First-principles data

At the PBE0@PBE level, wolframite-type MgWO4 [P2/c] (+0.75% uniaxial strain along [100]) shows a calculated VBM–CBM gap of 5.85 eV. In the lab, unstrained MgWO4 (wolframite, monoclinic, P2/c) shows a band gap of 4.06 eV. At the DFT (r2SCAN) level, BaYCu2Ga2 [P-3m1] (+2.4% uniaxial strain along [1-100]) shows a volume of 23.0 Å³/atom. According to PET-MAD-S 1.6 (machine-learned potential), YAlO3 [Pnma] (+1% biaxial strain in the (001) plane) has an energy relative to the unstrained structure of 2.307 meV per atom and an average in-plane stress (tensile positive) of 3.575 GPa. At the LDA (VWN) level, LuOH [F-43m] shows a directionally averaged hole effective mass (harmonic mean) of 1.640 mₑ. At the DFT (r2SCAN) level, ordered In0.8Ga0.2As0.2Sb0.8 [Imm2, orthorhombic] (-1.6% (001) biaxial strain) shows an average in-plane stress (tensile positive) of -1.168 GPa. According to rev-vdW-DF2, Hf2 S4 Se2 Ta1 [P3m1, trigonal] has an electronic DOS in a window of about ±0.2 eV centered on the Fermi energy of 0.376 states/eV per atom. At the hybrid DFT (HSE06) level, Al5 Ni3 Pt2 [C2/m, monoclinic] (under biaxial strain of +3% in the (001) plane, other dimensions fixed) shows an electronic DOS in a window of about ±0.2 eV centered on the Fermi energy of 0.299 states/eV per atom, an energy relative to the unstrained structure of 28.39 meV per atom and an average in-plane stress (tensile positive) of 10.81 GPa. At the HSEsol level, Pb2SnTiO6 [Fm-3m] shows a calculated minimum vertical band gap of 3.676 eV. According to DFT (LDA), C12H12Cl4AuN2 [P-1, triclinic] (2 GPa) has an electronic DOS in a window of about ±0.4 eV centered on the Fermi energy of 0.107 states/eV per atom. According to DFT (r2SCAN), NaCaLaBr6 [P3] has an elastic stiffness c33 of 47.47 GPa, an elastic stiffness c44 of 21.46 GPa, an isotropic Poisson ratio (VRH) of 0.317, a polycrystalline longitudinal sound velocity of 3.495 km s⁻¹, an aggregate shear-wave velocity VS of 1.809 km s⁻¹ and a Debye temperature from elastic constants of 197.8 K. According to PBEsol+D3(BJ), Au2ZnGa3 [P42/mcm] (remark: doubtful: it includes the strain energy of another functional's geometry) has a formation enthalpy of -0.16 eV atom⁻¹. At the hybrid DFT (HSE06) level, ordered Ba0.5Sr0.5LiSb [P-3m1, trigonal] shows a calculated VBM–CBM gap of 1.22 eV. At the DFT (r2SCAN) level, Ba1 Pb2 [P6/mmm, hexagonal] shows a volume of 39.5 Å³/atom. At the MS0 level, LaCuTa2O7Cl [P4/mmm] shows an electronic DOS in a window of about ±0.4 eV centered on the Fermi energy of 0.172 states/eV per atom and a maximum site-projected spin moment of 0.000 μ_B. In experiments on LaCuTa2O7Cl (phase not stated), the ordered moment is 0.69 μB (for Cu, neutron diffraction). According to DFT (LDA), Sb2CuTe4 [P3m1] (on the lattice of Sb2AgTe4) has an electronic DOS in a window of about ±0.2 eV centered on the Fermi energy of 0.469 states/eV per atom. According to PET-OMAD-S (machine-learned potential), Au2 Ge3 [P63/mmc, hexagonal] has a volume of 19.6 Å³/atom. At the DFT (r2SCAN) level, Nb1 O4 W1 [Cmmm, orthorhombic] shows an electronic DOS in a window of about ±0.2 eV centered on the Fermi energy of 0.478 states/eV per atom. According to MS2, Li5 P1 S1 [P4/mmm, tetragonal] has a directionally averaged hole effective mass (harmonic mean) of 0.469 mₑ. At the WC level, AgBiSiSe4 [C2] (C2 order) (remark: doubtful: it includes the strain energy of another functional's geometry) shows an energy relative to the I-4 ordering of 16.22 meV per atom. According to MACE-MPA-0 (machine-learned potential), Cr1 H3 Li3 O3 [R3, rhombohedral] has a wavenumber of the lowest-lying optical phonon at the Brillouin zone centre (negative if imaginary) of -359.3 cm⁻¹. According to r2SCAN+rVV10, Hf3 S1 Se3 Te2 [Cm, monoclinic] (-2.25% uniaxial strain parallel to [010]) has an electronic DOS in a window of about ±0.2 eV centered on the Fermi energy of 0.085 states/eV per atom, an energy relative to the unstrained structure of 4.822 meV per atom and a uniaxial stress σ (positive in tension) of -2.327 GPa. According to HSE06+D3(BJ), C3HClS3 [P21/c, monoclinic] has a calculated minimum vertical band gap of 3.107 eV. According to hybrid DFT (HSE06), Al1 As2 Hf5 Zr1 [Amm2, orthorhombic] has a calculated VBM–CBM gap of 0.00 eV. According to DFT (r2SCAN), Ge2 Ni1 V2 [C2/m, monoclinic] has a mean radius of the first coordination shell around the vanadium site of 2.675 Å. According to PET-OMat-S+D3(BJ) (machine-learned potential), C20Cl14N4 [P-1] (at 3 GPa) has a volume of 14.5 Å³/atom. According to r2SCAN+rVV10, Mn1 Se4 Sn1 [P2/m, monoclinic] (magnetic ordering: 90° spiral) has a magnetization M of 0.00 Bohr magnetons per atom. At the SevenNet-0 (machine-learned potential) level, AuBiS2 [R-3m] shows a volume of 21.6 Å³/atom. According to DFT (r2SCAN), Co1 Mo3 Rh4 [Cmm2, orthorhombic] has a calculated VBM–CBM gap of 0.00 eV. According to hybrid DFT (HSE06), Ag1 Al8 Pt3 Ru4 [I4/mmm, tetragonal] has an electronic DOS in a window of about ±0.4 eV centered on the Fermi energy of 0.184 states/eV per atom. According to PET-OMat-S (machine-learned potential), ScPd5Ge2 [Immm] has an incompressibility of 128 GPa. At the DFT (r2SCAN) level, ordered LuTe0.5S0.5 [R-3m, rhombohedral] shows a volume of 23.2 Å³/atom. At the DFT (r2SCAN) level, Na1 Se4 U1 [R-3m, rhombohedral] shows an electronic DOS in a window of about ±0.2 eV centered on the Fermi energy of 1.067 states/eV per atom.